First-principles data

Compound; Space group; System; Method; Remark; Result; experimental value
HgV; R-3m, #166; -; vdW-DF-cx; not the ground state; magnetic moment per atom 0.29 μB/atom; -
Ag6Si; R-3m; -; HSE06; -; electronic density of states near the Fermi level (within about 0.2 eV) 0.232 states/eV per atom; -
CdAg2SiSe3Te; Cm, #8; under an applied pressure of 1 GPa; r²SCAN; -; effective mass of electrons 0.12 mₑ; -
Ni3Fe4Co2; C2/m, #12; -; EAM (force field); -; atomic volume 11.3 Å³/atom; -
Bi3In2Sb; P-6m2, #187; -4.5% [0001] uniaxial strain, lateral dimensions fixed; SCAN; doubtful: the k-mesh, or the interpolation on it, may be too coarse; electronic density of states near the Fermi level (within about 0.2 eV) 0.457 states/eV per atom; -
CoMnN2; I-42d, #122; -; PET-OMat-S (machine-learned potential); -; atomic volume 9.6 Å³/atom; -
AgCs5O2Te; P4/mmm, #123; -; r²SCAN; -; atomic volume 39.5 Å³/atom; -
IrYGe2; Cmcm, #63; -; HSE06; -; E_form -0.86 eV atom⁻¹; -
AuPF6; C2/c; -; HSE06; doubtful; hole effective mass (harmonic mean over directions) 5.848 mₑ; -
TlCuSe2; P-4m2, #115; -; MACE-MPA-0 (machine-learned potential); -; E_form -0.24 eV atom⁻¹; TlCuSe2 (I-42d): formation enthalpy -97.22 kJ/mol, or -0.2519 eV/atom (298 K, EMF with liquid electrolyte)
GaLiRh4Ge2; P4/mmm, #123; -; PET-OMat-S (machine-learned potential); without LO-TO splitting; maximum zone-center phonon frequency (no LO-TO splitting) 414 1/cm; -
NiCoPd2Sb8; P-1, #2; -0.75% biaxial strain parallel to (001); r²SCAN; -; "electronic density of states near the Fermi level (within about 0.4 eV) 0.410 states/eV per atom; E_strained − E_unstrained 1.573 meV atom⁻¹; half-trace of the in-plane stress tensor (compression negative) -1.576 GPa"; -
Ge6SnSe8; R-3; -; r2SCAN+rVV10; -; "length of lattice vector a 9.191 angstrom; cell parameter along the c axis 15.91 angstrom; ρ 5.076 g/cm3; mean distance to the closest neighbouring atom 2.538 angstrom"; -
AgCaSrN; Cmcm, #63; -; SevenNet-l3i5 (machine-learned potential); without LO-TO splitting; maximum zone-center phonon frequency (no LO-TO splitting) 353 1/cm; -
Cd3Ag3Mg2; P-6m2, #187; -1.6% [1-100] uniaxial strain; r²SCAN; -; "electronic density of states near the Fermi level (within about 0.2 eV) 0.293 states/eV per atom; E_strained − E_unstrained 1.591 meV atom⁻¹; uniaxial stress σ (positive in tension) -1.475 GPa"; -
TaAlCa2O6; Fm-3m, #225; -; HSE06; -; E_form -3.17 eV atom⁻¹; -
PbLa4AsTe2; P2/m, #10; -; r²SCAN; -; electronic density of states near the Fermi level (within about 0.2 eV) 0.343 states/eV per atom; -
GaHf3C; Pm-3m, #221; -; HSE06; -; lowest Γ-point phonon frequency excluding acoustic modes (imaginary reported as negative) 105.2 1/cm; -
ErScP2O8; I-4m2; -; PBEsol; -; magnetic moment per atom 0.25 μB/atom; -
tetragonal PtS; -; +0.75% biaxial strain parallel to (001); PBEsol; doubtful; hole effective mass (harmonic mean over directions) 0.348 mₑ; -
ZnBaO2; P3_121, #152; +1% [0001] uniaxial strain; r²SCAN; -; atomic volume 16.9 Å³/atom; unstrained ZnBaO2 (P3121): volume 16.84 Å³/atom (diffraction)
Mn3CoGa4; P4/mmm; -; rSCAN; -; magnetic moment per atom 0.97 μB/atom; -
Zn3Mg2Se2O3; P1, #1; -; HSE06; -; atomic volume 15.8 Å³/atom; -
ilmenite NbLiO3; -; +1.5% [1-100] uniaxial strain; HSE06; -; "theoretical smallest valence-to-conduction band gap at the same k-point 5.557 eV; E_strained − E_unstrained 1.044 meV atom⁻¹; uniaxial stress σ (positive in tension) 2.208 GPa"; unstrained NbLiO3 (R3c): smallest direct gap 3.8 eV (single crystal, optical absorption)
open-framework Si (Si24); -; +1.6% [001] uniaxial strain; r2SCANh; -; theoretical smallest valence-to-conduction band gap at the same k-point 1.244 eV; unstrained Si (Cmcm): smallest direct gap 1.51 eV (single crystal, optical absorption)
AlCdRh4Sc2; P4/mmm, #123; -; HSE06; without LO-TO splitting; maximum zone-center phonon frequency (no LO-TO splitting) 331 1/cm; -
Y3Sb2Se; Immm, #71; -; PBEsol; -; lowest Γ-point phonon frequency excluding acoustic modes (imaginary reported as negative) 61.41 1/cm; -
CsO2Cl; Cmcm; -3% biaxial strain in the (100) plane; mTASK; -; hole effective mass (harmonic mean over directions) 2.873 mₑ; -
ScMgNO; Pbcm, #57; under an applied pressure of 6 GPa; HSE06; -; "longest N–X distance (X = first-shell neighbor) 2.173 angstrom; change in cell volume -3.650 %"; -
MnIrPt6; I4/mmm; -; MS0; -; "electronic density of states near the Fermi level (within about 0.4 eV) 1.011 states/eV per atom; maximum atom-resolved spin moment 4.164 Bohr magnetons"; -
Ta2MoPt; P4/mmm; -; GAM; -; "electronic density of states near the Fermi level (within about 0.2 eV) 0.838 states/eV per atom; average vF 3.844 10⁵ m/s"; -
Al4Cu2Ir; Cmmm, #65; under an applied pressure of 6 GPa; r2SCAN+SOC; -; theoretical bandgap 0.00 eV; -